First-principles data

1. Li4ZrO4 [Cmcm]: DFT-r2SCAN energy of formation -2.59 eV per atom [experiment: Li4ZrO4 (phase not stated): formation enthalpy -567 kcal/mol (single crystal, 298 K)]
2. TiTa2AsP6O24 [No. 146]: r2SCANh energy of formation -2.54 eV per atom
3. K17CuC18O18N18 [No. 5]: DFT-r2SCAN energy of formation -1.09 eV per atom
4. Th3Al2C [No. 139]: DFT-r2SCAN energy of formation -0.05 eV per atom
5. Cd6ZnSb2Te4 [C2]: r2SCAN+rVV10 energy of formation -0.32 eV per atom
6. Pt3Ag [Cmmm]: DFT-r2SCAN energy of formation -0.04 eV per atom
7. Mo2P [Pnma]: DFT-r2SCAN energy of formation -0.31 eV per atom
8. rocksaline MgWN2: DFT-r2SCAN energy of formation -0.98 eV per atom
9. LiBiS2 [No. 166]: r2SCAN+rVV10 energy of formation -0.87 eV per atom
10. K2Ca9Ni6Ru18P24 [C222]: DFT-r2SCAN energy of formation -0.87 eV per atom
11. La3Ni [No. 62]: DFT-r2SCAN energy of formation -0.17 eV per atom [experiment: formation enthalpy -52.1 kJ/mol]
12. In4Sb2Te3 [No. 44]: r2SCAN+rVV10 energy of formation -0.31 eV per atom
13. KAlTe2 [No. 140]: r2SCAN+rVV10 energy of formation -0.95 eV per atom
14. La12OCl34 [No. 6]: DFT-r2SCAN energy of formation -2.81 eV per atom
15. YAlBr6 [P-1]: DFT-r2SCAN energy of formation -1.70 eV per atom
16. InRuO4 [No. 14]: DFT-r2SCAN energy of formation -1.37 eV per atom
17. TaNb2B4 [No. 71]: DFT-r2SCAN energy of formation -0.82 eV per atom
18. Zn2NiO4 [No. 65]: DFT-r2SCAN energy of formation -1.18 eV per atom
19. Sc3GaO6 [R-3]: DFT-HSE06 energy of formation -3.28 eV per atom
20. Ba4Ga6As12Te [No. 217]: r2SCAN+rVV10 energy of formation -0.61 eV per atom
21. rock-salt MnO [No. 225]: DFT-HSE06 energy of formation -1.89 eV per atom [experiment: formation enthalpy -385.2 kJ/mol (powder, tabulated thermochemical value)]
22. Sc4Cr5MoO24 [P21212]: r2SCAN+rVV10 energy of formation -2.47 eV per atom
23. FeRuAl4 [No. 22]: DFT-r2SCAN energy of formation -0.46 eV per atom
24. Mg4Bi3 [No. 164]: r2SCAN+rVV10 energy of formation -0.21 eV per atom